Simulation summary

Ba3Ti4V2O15 (C2) by r2SCAN -> magnetic moment 0.08 μ_B/atom
Mg3Al2N4 (C2/c), +2.4% [100] uniaxial strain by LDA -> effective mass of electrons 0.28 mₑ
Fe2Co (R32), -1.5% (0001) biaxial strain by PBEsol -> calculated band gap 0.00 eV
Ga6SbBi5 (Cm), -1.5% uniaxial strain along [010] by PET-MAD-S 1.6 (machine-learned potential) -> V/N 31.4 Å³ per atom
Pb3HfTi2O9 (P4mm) by HSE06 -> calculated band gap 3.03 eV
MoSSe (P63mc), +1.5% biaxial strain in the (0001) plane by PBE+D3(BJ) -> calculated band gap 0.66 eV; vs measured: MoSSe (P3m1): optical gap = 1.68 eV (film, 1 layer, photoluminescence)
ordered Sn0.5Ge0.5O2 (I4_1/a) by PET-MAD-S 1.6 (machine-learned potential) -> modulus of rigidity (Hill average) 58.94 GPa, Young's modulus (Voigt–Reuss–Hill average) 161.0 GPa, elastic stiffness c11 397.3 GPa, elastic stiffness c12 183.2 GPa, elastic stiffness c13 127.7 GPa, elastic stiffness c33 225.8 GPa
ordered Mg0.4Cd0.6O (Imm2), in the unit cell of Mg2Cu3O5 by r2SCAN -> avg. NN distance r_NN 1.903 Å, Cd-site bond length averaged over the 4 nearest neighbours 2.061 Å
L21 TaCo2Sn by vdW-DF-C09 -> formation energy from the elements -0.14 eV atom⁻¹
ilmenite NiTiO3, under biaxial strain of +2.4% in the (0001) plane, other dimensions fixed by rigid-ion Morse (force field) -> strain energy 16.54 meV/atom, mean in-plane stress σ_∥ (positive = tensile) 10.07 GPa
ilmenite-type KSbO3 by r2SCAN (remark: doubtful) -> harmonic mean of the directional hole effective masses 4.073 mₑ
ordered W0.5Mo0.5N (Pmm2), -1% (010) biaxial strain by PBE -> unit-cell edge length a 2.843 Å, lattice constant b 2.899 Å, c-axis lattice parameter 4.930 Å, ρ_calc 12.58 g/cm³, avg. NN distance r_NN 2.174 Å, shortest Mo nearest-neighbour distance 2.187 Å
Mg3ZnO4 (Imma) by PBE -> relative energy vs. P4/mmm ordering -1.711 meV/atom
Mg4PI5 (P-62m) by PBE -> formation energy from the elements -0.92 eV atom⁻¹
wurtzite AlN (P63mc), +0.75% uniaxial strain along [11-20] by MEAM (force field) -> strain energy 0.327 meV/atom, tension-positive uniaxial stress 1.315 GPa
anatase-type SnO2 by PBEsol -> calculated band gap 1.49 eV; vs measured: SnO2 (phase not stated): band gap = 3.5 eV (before swift heavy ion irradiation)
RbLiMgF4 (P4/mmm), at a pressure of 8 GPa by GW (G0W0@PBE) -> calculated minimum direct band gap 9.689 eV
ordered W0.5Mo0.5O3 (Cmm2) by PBEsol (remark: doubtful) -> harmonic mean of the directional hole effective masses 1.600 mₑ
Hg2ZnTe3 (Imm2), -2.25% [100] uniaxial strain by Stillinger-Weber (force field) -> strain energy 2.486 meV/atom, tension-positive uniaxial stress -1.062 GPa
AlB3N3As (Imm2) by GFN1-xTB (tight binding) (remark: doubtful: it relaxed to a cell whose proportions differ from the given one's by over 8%) -> harmonic mean of the directional hole effective masses 0.704 mₑ
Ca2AsCl (P3m1) by PBE (remark: doubtful) -> harmonic mean of the directional hole effective masses 1.020 mₑ
Cs4As3Cl3 (Cm), +2% (001) biaxial strain by PBE -> calculated band gap 0.44 eV
PbSnSb2 (R3m) by PBE -> formation energy from the elements 0.13 eV atom⁻¹
Ti2N2O (Cmc2_1), +1% [100] uniaxial strain by PET-OMAD-S (machine-learned potential) -> V/N 16.2 Å³ per atom